Computed values

DFT-r2SCAN gives LiAlSi4O10 petalite an energy of formation of -3.0 eV per atom. In experiments on LiAlSi4O10 (petalite), the formation enthalpy is -4871.6 kJ/mol (298 K, high-temperature solution calorimetry).
PBEsol+DMFT at 600 K, paramagnetic predicts that T-La2CuO4 [I4/mmm] (kelvin: 600) has a lasting local moment by DMFT of 0.8 μB and a largest instantaneous local moment along one axis by DMFT of 0.92 μB.
DFT-PBE predicts that Hf3Ir2Pt13Sn2 [P4/mmm] has a net moment of 0.0 μB per atom.
r2SCAN+rVV10 gives beta1-K2ThF6 a bulk modulus of 54 GPa.
r2SCAN+rVV10 gives (ClO2F)2(Cl2)(ClF3)2 [P-1] an energy of formation of -0.5 eV per atom.
HSEsol predicts that Tl2PbCdTe4 [I-42m] has a calculated band gap of 0.0 eV.
r2SCAN+U predicts that LiNi2O2F [P4/nmm] has an energy of formation of -1.8 eV per atom.
DFT-r2SCAN predicts that Ba3HgGa2Al3 [P-62m] has a net moment of 0.0 μB per atom.
DFT-PBE predicts that Ir7Sn6 [P-62m] has a density of 13.47 g/cm³, an energy above competing phases of 63 meV/atom, a cohesive energy of 5.54 eV/atom and a states at Fermi level of 0.61 per eV per atom.
DFT-r2SCAN predicts that U2TiO6 [C2/c] (remark: the magnetic order is undecided) has a largest atomic moment of 1.66 μB, a magnetisation of 0.41 T and a lead of parallel spins over the best other order of 1 meV per magnetic atom.
DFT-r2SCAN predicts that U2Co3Al [P6_3/mmc] has a volume of 15 Å³ per atom.
DFT-r2SCAN gives LiCoF4 [P21] a largest altermagnetic splitting of 0.20 eV, a mean altermagnetic splitting of 0.027 eV and a lead of the best altermagnetic order over the best other of 0.0 meV per magnetic atom.
DFT-r2SCAN predicts that Li2Be9H20 [I-4] has a density of 0.75 g/cm³ and an energy above competing phases of 18 meV/atom.
DFT-r2SCAN predicts that TlUO3 [Pm-3m] has a volume of 16 Å³ per atom.
DFT-r2SCAN gives TaVCr [Imma] a shear modulus of 98.9 GPa and a Young's modulus of 260 GPa.
DFT-r2SCAN predicts that WC-type niobium(III) nitride has a shear modulus of 226 GPa and a Young's modulus of 553 GPa. In the lab, NbN (hexagonal epsilon, P63/mmc) shows a shear modulus of 201 GPa (ceramic, 300 K, ultrasonic measurements). In the lab, NbN (ε, hexagonal, P63/mmc) shows a Young's modulus of 480 GPa.